Computed values

Ag2Se (Cmcm, No. 63); HSE12s; computed energy gap: 1.4 eV [experiment: Ag2Se (P212121): band gap = 0.2 eV (polycrystal)]
SiPd2 (I4/mmm, No. 139), applied [100]–[001] shear of +2.25%; WC; computed energy gap: 0.0 eV [experiment: unstrained SiPd2 (P-62m): band gap = 0 eV (a metal, no gap)]